First-principles data

| Formula | Symmetry | System | Functional | Remark | Result | lab value |
|---|---|---|---|---|---|---|
| Pb<sub>5</sub>S<sub>2</sub>Se<sub>2</sub>Te | R-3m, #166 | - | GGA-PBEsol | - | volume per atom 28.2 Å3/atom | - |
| hexagonal diamond silicon | P6<sub>3</sub>/mmc, #194 | - | LDA | - | volume per atom 19.6 Å3/atom | Si (Fd-3m): volume = 20.02 Å³/atom (300 K, diffraction) |
| In<sub>2</sub>Al<sub>4</sub>Sb<sub>3</sub>As<sub>3</sub> | Cm, #8 | - | MACE-MPA-0 (machine-learned potential) | - | ΔE<sub>f</sub> -0.24 eV/atom | - |
| nickel monosilicide | Pmmn, #59 | - | r²SCAN | - | density of states within about 0.2 eV of the Fermi energy 0.253 states/eV per atom; Fermi velocity averaged over the Fermi surface 6.040 10⁵ m/s | - |
| Zr<sub>2</sub>CN | R-3m, #166 | biaxial ε<sub>∥</sub> = +0.75%, (0001) plane | GGA-PBE | - | computed energy gap 0.00 eV | - |
| Hf<sub>4</sub>PtS<sub>8</sub>TeSe | - | two-dimensional crystal, biaxial in-plane strain ε = +2.25% | r²SCAN | - | electron affinity (EA) 5.09 eV | - |
| zinc(II) sulfide | P6<sub>3</sub>mc, #186 | at a pressure of 12 GPa | GGA-PBEsol | - | volume per atom 17.1 Å3/atom | ZnS (4-layer polytype, P63mc) at ambient pressure: volume = 19.81 Å³/atom (diffraction) |
| TiCrCSi | R3m, #160 | -1.5% uniaxial strain parallel to [0001] | r²SCAN | - | volume per atom 11.8 Å3/atom | - |
| InGa2P2As | P3m1 | at 4 GPa | HSE | - | computed energy gap 1.35 eV | - |
| magnesium metal | Fm-3m, #225 | - | GGA-PBEsol | - | volume per atom 22.6 Å3/atom | Mg (P63/mmc): volume = 23.79 Å³/atom (diffraction) |
| Fe<sub>3</sub>In<sub>2</sub> | R-3m, #166 | biaxially strained by +1% in the (0001) plane, cell otherwise fixed | vdW-DF-C09 | - | total magnetic moment per atom 1.19 μB per atom | - |
| ZrTiSiGe | Pm, #6 | at a pressure of 12 GPa | GGA-PBEsol | - | density of states within about 0.2 eV of the Fermi energy 0.248 states/eV per atom | - |
| ordered Sn<sub>0.75</sub>Si<sub>0.25</sub>C | P-43m, #215 | biaxial ε<sub>∥</sub> = +0.8%, (001) plane | PBE+D3 | - | computed smallest valence-to-conduction band gap at the same k-point 1.835 eV | - |
| fluorite MgF2 | Fm-3m | -3% uniaxial strain along [110], other dimensions held | rSCAN | - | elastic strain energy 6.257 meV/atom; uniaxial stress (tension positive) -6.151 GPa | - |
| AlBN<sub>2</sub> | R3m, #160 | biaxially strained by +2% in the (0001) plane, cell otherwise fixed | GGA-PBEsol | doubtful | hole effective mass (harmonic mean over directions) 0.653 m0 | - |
| SrCaTa<sub>2</sub>O<sub>6</sub> | Amm2, #38 | - | SevenNet-0 (machine-learned potential) | - | Hill shear modulus 52.08 GPa; VRH Young's modulus 137.7 GPa; Poisson's ratio ν<sub>H</sub> in the Hill approximation 0.322; longitudinal sound speed in the polycrystalline material 5.071 km/s; polycrystalline shear wave velocity 2.601 km/s; Debye temperature from elastic wave velocities 372.4 K | - |
| MgZnSiO4 | Imma | +1.2% uniaxial strain along [010] | GGA-PBEsol | - | volume per atom 9.6 Å3/atom | - |
| GeSi<sub>5</sub> | P3m1, #156 | - | PET-MAD-S 1.6 (machine-learned potential) | - | ΔE<sub>f</sub> 0.00 eV/atom | - |
| WReS2Se2 | - | sheet | PW91 | doubtful | electron affinity (EA) 3.93 eV | - |
| zinc carbonate | R-3c, #167 | with the lattice vectors of CdCO<sub>3</sub> | GGA-PBE | - | conduction-band effective mass 0.55 m0 | - |
| MoCo<sub>2</sub>NiSi<sub>8</sub> | R3m, #160 | - | SevenNet-l3i5 (machine-learned potential) | - | C<sub>44</sub> 58.48 GPa; Poisson's ratio ν<sub>H</sub> in the Hill approximation 0.413; longitudinal sound speed in the polycrystalline material 6.379 km/s; polycrystalline shear wave velocity 2.450 km/s; Debye temperature from elastic wave velocities 347.1 K | - |
| LaGaBi<sub>2</sub>O<sub>6</sub> | R3, #146 | - | GGA-PBE | without LO-TO splitting | highest optical phonon frequency at Γ 554 cm^-1 | - |
| YSc<sub>3</sub>Al<sub>3</sub>N<sub>7</sub> | I4mm, #107 | - | GGA-PBE | doubtful: the gap is so narrow that the bands may be crossed or inverted | computed energy gap 0.06 eV | - |
| hafnium orthosilicate | F-43m, #216 | biaxial ε<sub>∥</sub> = +2%, (001) plane | SevenNet-l3i5 (machine-learned potential) | - | elastic strain energy 4.389 meV/atom; average in-plane normal stress (+ tensile, − compressive) 1.517 GPa | - |
| Si4C3Ge | P-43m | - | r²SCAN | doubtful | density of states within about 0.2 eV of the Fermi energy 0.079 states/eV per atom | - |
| LaLuAl2O6 | Pmma | Pmma order with 67% unlike pairs | PBE+D3(BJ) | - | conduction-band effective mass 0.83 m0 | - |
| CsKPtCl<sub>3</sub>Br<sub>3</sub> | R3m, #160 | - | GGA-PBE | - | softest optical mode frequency at q = 0 (negative if unstable) 11.77 cm^-1; orientationally averaged electronic relative permittivity ε<sub>r</sub>,∞ 3.292 | - |
| Y<sub>4</sub>CoO<sub>7</sub> | P-1, #2 | - | r²SCAN | - | total magnetic moment per atom 0.00 μB per atom | - |
| Ga<sub>5</sub>InN<sub>6</sub> | R3, #146 | - | GGA-PBEsol | - | volume per atom 12.0 Å3/atom | - |
| LiErSe<sub>2</sub> | R-3m, #166 | - | PBE+U | - | total magnetic moment per atom 0.75 μB per atom | - |
| TaSiC<sub>2</sub> | P3m1, #156 | - | r²SCAN | - | softest optical mode frequency at q = 0 (negative if unstable) 67.87 cm^-1 | - |
| MoGa<sub>2</sub>B<sub>2</sub> | Imm2, #44 | - | PET-OMat-S (machine-learned potential) | - | ΔE<sub>f</sub> 0.17 eV/atom | - |